Q: What does DFT-LDA give for MoWSiGe3 (No. 38) ((1,1) superlattice)?
A: The electronic DOS in a window of about ±0.4 eV centered on the Fermi energy is 0.237 states/eV per atom.

Q: What does r2SCAN+D3(BJ)-ATM give for YLa3O (No. 221)?
A: The electronic DOS in a window of about ±0.4 eV centered on the Fermi energy is 0.912 states/eV per atom.

Task: estimate the r2SCAN meta-GGA result for BaSrGa6Al2 (No. 31) ((2,2) superlattice).
Answer: mean nearest-neighbour (NN) distance of strontium for a coordination number of 16 3.474 Å

Task: estimate the DFT (PBEsol) result for NbSiC2 (No. 26).
Answer: E_f 0.08 eV per atom

Task: estimate the SevenNet-0 (machine-learned potential) result for Ti3GeN (No. 63).
Answer: polycrystalline shear modulus in the Voigt-Reuss-Hill approximation 60.33 GPa, polycrystalline Young's modulus (Hill) 160.4 GPa, Poisson's ratio (Voigt–Reuss–Hill average) 0.329, polycrystalline longitudinal elastic wave velocity vl 6.508 km s⁻¹, polycrystalline transverse sound velocity 3.283 km s⁻¹ and θD from the mean sound velocity 458.4 K

Task: estimate the SevenNet-l3i5 (machine-learned potential) result for orthorhombic perovskite KNbO3.
Answer: E_f -2.45 eV per atom
Measurements on it find a formation enthalpy of -1336 kJ/mol (orthorhombic perovskite, powder, 298 K, oxide melt solution calorimetry with thermochemical cycle).

Q: What does PET-OMat-S (machine-learned potential) give for CuIn2AsS2 (I-4m2)?
A: The K0 is 57 GPa.

Q: What does r2SCAN meta-GGA give for MgMnMo2O8 (P-1) (2 + 2 superlattice) (remark: not the ground state)?
A: The atomic volume is 11.0 Å³ per atom.